Q: What does WC give for ordered RuPtGe₀.₅Si₁.₅ (Pm) (remark: doubtful: it includes the strain energy of another functional's geometry)?
A: The ΔHf is -0.6 eV per atom.

Task: estimate the PET-MAD-S 1.6 (machine-learned potential) result for ordered In₀.₂₅Ga₀.₇₅P₀.₅Sb₀.₅ (R3m).
Answer: VRH shear modulus G 32.91 GPa, aggregate Young's modulus Y (VRH) 83.14 GPa, C11 105.8 GPa, C12 36.46 GPa, C13 30.59 GPa and C33 119.6 GPa

Task: estimate the DFT-r2SCAN result for Sn₂Cd₂GeO₈ (C2/m).
Answer: cell volume per atom 14 Å^3/atom

Q: What does DFT-PBE give for ordered Sc₀.₈Ga₀.₂N (C2/m)?
A: The ΔHf is -1.5 eV per atom.

Task: estimate the DFT-r2SCAN result for zincblende InSb (F4̄3m) (remark: without LO-TO splitting).
Answer: top zone-centre optical mode 173 cm^-1
In experiments on InSb (F-43m), the highest zone-centre phonon is 179.5 cm⁻¹ (300 K, THz-TDS and far-FTIR reflectivity).

Q: What does DFT-PBE give for Ga₂InN₃ (P3m1)?
A: The cell volume per atom is 13 Å^3/atom.

Task: estimate the DFT-r2SCAN result for ZrNbO4 (P21212) (on the lattice of ZrTiO4).
Answer: average distance from each atom to its closest neighbor 1.968 Å and mean Nb-site bond distance (CN = 6) 2.024 Å

Q: What does DFT-PBEsol give for VPbN₂F₂ (Pm) (using the HfVN₂F₂ cell parameters)?
A: The average distance from each atom to its closest neighbor is 1.942 Å and the mean Pb-site bond distance (CN = 6) is 2.290 Å.

Task: estimate the DFT-PBEsol result for an atomically thin sheet of GeBiSbTe₄ (+1% in-plane biaxial strain).
Answer: E(ε) − E(0) 1.398 meV per atom and mean normal membrane stress (tension positive) 1.058 N/m

Task: estimate the DFT-PBEsol result for Na₃As (P6₃/mmc) (remark: doubtful: the gap is so narrow that the bands may be crossed or inverted).
Answer: theoretical band gap Eg 0.1 eV

Q: What does PET-OMat-S (machine-learned potential) give for L12 Ir₃Ta (Pm3̄m)?
A: The VRH shear modulus G is 200.2 GPa, the aggregate Young's modulus Y (VRH) is 493.6 GPa, the C11 is 501.8 GPa, the C12 is 210.6 GPa, the C44 is 247.8 GPa and the Poisson's ratio (Hill) is 0.233.

Q: What does DFT (LDA) give for Sn₂CSe₆ (C222) (external pressure of 4.5 GPa)?
A: The cell volume per atom is 28 Å^3/atom.